DFT results

| formula | space group | system | lab value | method | remark | result |
|---|---|---|---|---|---|---|
| anatase TiO2 | - | under uniaxial strain of +1.2% in the [001] direction | - | DFT-PBEsol | - | E_strained − E_unstrained 0.511 meV atom⁻¹; tension-positive uniaxial stress 1.285 GPa |
| monoclinic Ga3AlN4 | #6 | under 16 GPa | - | DFT-PBEsol | - | lattice constant a 5.024 Å; unit-cell parameter b 3.093 Å; c-axis lattice parameter 5.352 Å; crystallographic density Dx 5.834 g/cc; mean nearest-neighbour (NN) spacing 1.875 Å; minimum first-shell distance around Al 1.851 Å |
| rhombohedral GeSi3 | #160 | under biaxial strain of +1.5% in the (0001) plane | - | GFN1-xTB (tight binding) | - | lowest zone-centre optic mode frequency (negative when imaginary) 79.81 cm-1 |
| orthorhombic PbSrHfSnO6 | #47 | under 6 GPa | - | DFT-PBE | - | V/N 13.6 A^3/atom |
| ZnCuRh4O8 | F-43m | -2.4% biaxial strain in the (111) plane | - | PET-OMAD-S (machine-learned potential) | - | E_strained − E_unstrained 7.461 meV atom⁻¹; direction-averaged in-plane stress σip (positive for tension) -4.736 GPa |
| monoclinic ZnSnO3 | #12 | under biaxial strain of -0.8% in the (100) plane | unstrained ZnSnO3 (R-3): optical gap 3.7 eV (at an unstated temperature, by optical absorption) | PBE0@PBE | - | calculated lowest direct band-gap energy E_dir 3.113 eV |
| orthorhombic Al4As3Sb | #25 | - | - | DFT-PBE | - | VRH shear modulus G 37.44 GPa; VRH Young's modulus 93.28 GPa; Poisson's ratio from the Hill-averaged bulk and shear moduli 0.246; calculated Vickers hardness (empirical relation) 5.654 GPa; vL (polycrystal) 5.446 km s⁻¹ |
| β-Ge3N4 | #176 | starting from the P63 structure | - | DFT (r2SCAN) | doubtful: it includes the strain energy of another functional's geometry | total energy with respect to the P63/m structure -0.01 meV atom⁻¹ |
| tetragonal RuCo2Ni | #123 | - | - | DFT (r2SCAN) | not the ground state; doubtful: it includes the strain energy of another functional's geometry | E_f 0.17 eV atom⁻¹ |
| B1 TiC | - | under uniaxial strain of +2% in the [001] direction | - | DFT-PBEsol | - | calculated bandgap 0.00 eV |
| orthorhombic Nb3WO8 | #65 | under 3 GPa | - | DFT (r2SCAN) | - | electronic DOS in a window of about ±0.4 eV centered on the Fermi energy 0.407 states/eV per atom |
| cubic Pb2HfZrO6 | #225 | - | - | DFT-PBE | - | E_f -2.45 eV atom⁻¹ |
| NbMoSe4 | Pmma | at 2 GPa | - | GFN1-xTB (tight binding) | - | V/N 18.0 A^3/atom |
| α-NaAlO2 | R-3m | +2.4% biaxial strain in the (0001) plane, other dimensions held | - | GW (G0W0 from PBEsol) | - | calculated bandgap 6.76 eV |
| L12 Au3Ag | - | - | - | DFT (LDA) | - | VRH shear modulus G 33.44 GPa; VRH Young's modulus 94.23 GPa; elastic constant C11 191.7 GPa; elastic constant C12 162.2 GPa; elastic constant C44 57.27 GPa; Poisson's ratio from the Hill-averaged bulk and shear moduli 0.409 |
| orthorhombic ScSbSe3 | #71 | under 4 GPa | - | DFT (LDA) | - | V/N 22.0 A^3/atom |